Formula; Space group; Case; measured; Theory; Atomic volume [Å³ per atom]
Pb3Ge3S2Se4; P-3m1; -; -; SevenNet-l3i5 (machine-learned potential); 25.5
tetragonal BaNa₂Se₄Si; I-42m, tetragonal; -; -; HSE06; 28.2
trigonal Cd₃SSnTe₃; P3m1, trigonal; -; -; PBEsol; 32.9
4H-SZn; P6₃mc, hexagonal; -; volume 19.81 Å³/atom (4-layer polytype, diffraction); HSE06; 20.0
ZrTaNb; P3m1; -3.6% biaxial strain in the (0001) plane; -; PBEsol; 18.3
tetragonal Ti₅Co intermetallic; P4/mmm, tetragonal; -; -; HSEsol; 15.6
zinc-blende CdSe; F-43m; -; CdSe (P63mc): volume 28.05 Å³/atom (diffraction); rev-vdW-DF2; 29.1
trigonal Ni₃CuAl₂ intermetallic; P3m1, trigonal; -2.4% biaxial strain in the (11-20) plane; -; r²SCAN; 11.5
tetragonal Mn₃Ir intermetallic; I4/mmm, tetragonal; -1.2% biaxial strain in the (001) plane; -; PBEsol; 11.3
trigonal MoO₆RbTe; P-31c, trigonal; -; -; SevenNet-0 (machine-learned potential); 17.3
monoclinic lanthanum aluminum hafnium oxide La₃Al₁₅Hf₅O₃₇; Cc, monoclinic; -; -; MACE-MPA-0 (machine-learned potential); 11.3
monoclinic Al₈As₄GaInP₆; Pm, monoclinic; +0.75% biaxial strain in the (001) plane; -; PBEsol; 22.1
CsLiCdSe2; Cm; -; -; PET-MAD-S 1.6 (machine-learned potential); 29.0
rhombohedral B₂S₄Sr; R-3, rhombohedral; +3% biaxial strain in the (0001) plane; unstrained B2S4Sr (R-3): volume 21.93 Å³/atom (diffraction); PBEsol; 22.4
In2AlBP4; Amm2; -; -; PET-MAD-S 1.6 (machine-learned potential); 20.4
tetragonal VCrIr₆ intermetallic; P4/mmm, tetragonal; -; -; r²SCAN; 13.9
Fe3Co3Ni; I4mm; +2.4% biaxial strain in the (110) plane; -; EAM (force field); 11.3
MgCdHg2Se4; P-1; +2.4% biaxial strain in the (010) plane; -; r²SCAN; 27.7
orthorhombic ruthenium tin phosphide Ru₆Sn₅P; Immm, orthorhombic; -; -; PET-OMat-S (machine-learned potential); 16.4
tetragonal Br₄C; I-42m, tetragonal; -; Br4C (C2/c): volume 31.88 Å³/atom (diffraction); rVV10; 28.7
trigonal MgO₆P₂; P-31m, trigonal; -; -; PBEsol; 8.7
tetragonal CO₂; P4₂/mnm, tetragonal; at 1 GPa; CO2 (Pa-3) at ambient pressure: volume 14.82 Å³/atom (150 K, diffraction); HSE06+D3; 13.7
SrNb2O6; Pmma; -; SrNb2O6 (P21/c): volume 13.18 Å³/atom (diffraction); r²SCAN; 13.6
trigonal ordered In₀.₅Ga₀.₅S; P3m1, trigonal; -; -; r²SCAN+D3(BJ); 23.8
orthorhombic AlGaS₂Te; Pmm2, orthorhombic; -; -; r²SCAN; 25.8
trigonal tantalum chromium aluminum carbide Ta₃CrAl₂C₂; P3m1, trigonal; +2% biaxial strain in the (0001) plane; -; SOGGA; 13.6
tetragonal Rh₄NiPdZn₆ intermetallic; I4/mmm, tetragonal; -; -; PBEsol; 13.0
orthorhombic AsCuN₂; Fdd2, orthorhombic; I-4 order; -; r²SCAN; 11.1
tetragonal CuNpOP; P4/nmm, tetragonal; -; volume 14.57 Å³/atom (100 K, diffraction); r²SCAN; 14.8
monoclinic CoInAl₄ intermetallic; Pm, monoclinic; -; -; PBEsol; 16.9
tetragonal vanadium nickel germanide VNiGe; P4/nmm, tetragonal; -; -; r²SCAN; 12.9
trigonal PtSSe; P3m1, trigonal; -3% biaxial strain in the (0001) plane; -; r²SCAN+rVV10; 20.1